{"compound": "Ge1 N2 O1 Si1", "space_group": "Cm, No. 8", "method": "LDA", "calculated max. energy gap near EF [eV]": 3.296, "calculated E_LUMO − E_HOMO [eV]": 3.296}
{"compound": "Ni1 P1 S3", "space_group": "C2/m, No. 12", "system": "substitutional Cl impurity at the S site (site 1 of 2), 1 in 18", "method": "PBE+D3(BJ)", "remark": "doubtful", "total magnetic moment per cell [μ_B]": 0.086, "maximum site-projected spin moment [μ_B]": 1.080}
{"compound": "(101̄0)-oriented cinnabar CdTe surface", "space_group": "P3₁21, No. 152", "system": "9.1 Å film", "measured": "bulk CdTe (F-43m): band gap = 1.44 eV", "method": "HSE06@PBE", "calculated Eg [eV]": 1.28}
{"compound": "ordered Cs₀.₅K₀.₅Br", "space_group": "P4/mmm, No. 123", "method": "PBE", "ω_max(Γ) of the simulation cell [cm-1]": 92.82}
{"compound": "N3 Sc2 Y1", "space_group": "P3̄m1, No. 164", "system": "neutral missing Sc atom (site 2 of 3), 36-atom cell, from the pure elements", "method": "PET-OMat-S (machine-learned potential)", "formation enthalpy [eV]": 9.18}
{"compound": "(001)-oriented Ni surface", "space_group": "Fm3̄m, No. 225", "system": "10.4 Å film", "method": "WC", "remark": "doubtful", "magnetization M [μB per atom]": 0.64}
{"compound": "ordered In₀.₅Ga₀.₅Se", "space_group": "Cm, No. 8", "system": "2D slab, 1 layer", "method": "LDA", "ionization potential [eV]": 5.93}
{"compound": "HfNF", "space_group": "Pmn21", "system": "(100) surface, 5.0 Å film", "method": "HSEsol", "ionization potential [eV]": 6.66}
{"compound": "(112̄0)-oriented ordered Ga₀.₅Al₀.₅N surface", "space_group": "P3m1, No. 156", "system": "7.9 Å film", "method": "LDA", "remark": "doubtful: it includes the strain energy of another functional's geometry", "surface energy [J/m2]": 2.39}
{"compound": "Bi2 Mn1 Se2 Te2", "space_group": "R3̄m, No. 166", "method": "PBE", "remark": "doubtful: it includes the strain energy of another functional's geometry", "E_f [eV/atom]": -0.24}
{"compound": "SnGe2", "space_group": "C2/m", "system": "(001) surface, 16.2 Å film, hydrogen-capped", "method": "PBEsol", "ionization potential [eV]": 4.43}
{"compound": "(010)-oriented Pd1 Si2 Ti1 surface", "space_group": "P2₁/m, No. 11", "system": "5.3 Å film", "method": "PBE", "surface energy [J/m2]": 1.36}
{"compound": "Al1 Ga2 In1 O6", "space_group": "Cm, No. 8", "system": "substitutional Cd impurity at the Ga site (site 1 of 2), 1 in 6", "method": "PBEsol", "substitutional energy [eV]": 4.38}
{"compound": "hexagonal La₂O₃", "system": "substitutional N impurity at the O site (4-fold site), 1 in 18", "method": "PBE", "a-axis length [angstrom]": 3.949, "length of lattice vector c [angstrom]": 6.181, "average of the 4 shortest interatomic distances from the doping site [angstrom]": 2.431, "change in cell volume per atom [%]": 0.298}
{"compound": "C2 Si1 Ta1", "space_group": "P6₃mc, No. 186", "system": "substitutional Ga impurity at the Si site, 1 in 8", "method": "PBE", "average DOS within approximately ±0.4 eV of the Fermi level [states/eV per atom]": 0.320}
{"compound": "(110)-oriented Ir1 Nb1 Ta2 surface", "space_group": "Fm3̄m, No. 225", "system": "6.8 Å film", "method": "r2SCAN", "WF [eV]": 4.57}
{"compound": "(001)-oriented rock-salt LuBi surface", "system": "9.3 Å film", "method": "PBEsol", "remark": "doubtful", "average DOS within approximately ±0.2 eV of the Fermi level [states/eV per atom]": 0.134}
{"compound": "Mo1 Se1 Te1", "space_group": "Cm, No. 8", "system": "2D slab, 1 layer", "method": "LDA", "remark": "doubtful", "ionization potential [eV]": 5.77}
{"compound": "Ga2CO", "space_group": "P3m1", "method": "MACE-MPA-0 (machine-learned potential)", "V/N [A^3/atom]": 12.7}
{"compound": "O5 Sn1 W1", "space_group": "Pm, No. 6", "system": "substitutional Ta impurity at the W site (site 1 of 2), 1 in 4", "method": "r2SCAN", "total magnetic moment per cell [μ_B]": 1, "maximum site-projected spin moment [μ_B]": 0.170}
{"compound": "Hf1 Nb1 O4", "space_group": "Pc, No. 7", "method": "PET-MAD-S 1.6 (machine-learned potential)", "B0 [GPa]": 223}
{"compound": "Ge4 Se1 Sn1 Te4", "space_group": "Cm, No. 8", "system": "neutral missing Te atom (site 2 of 4), 30-atom cell", "method": "r2SCAN+rVV10", "remark": "doubtful", "calculated max. energy gap near EF [eV]": 0.307}
{"compound": "(110)-oriented zircon-type LuPO₄ surface", "system": "9.6 Å film", "method": "PBE+D3", "CBM depth below vacuum [eV]": 2.61}
{"compound": "Mo2 S5 Se3 W2", "space_group": "P3m1, No. 156", "system": "neutral missing Mo atom (site 2 of 2), 36-atom cell, from the pure elements", "method": "LDA", "remark": "doubtful: it includes the strain energy of another functional's geometry", "formation enthalpy [eV]": 5.98}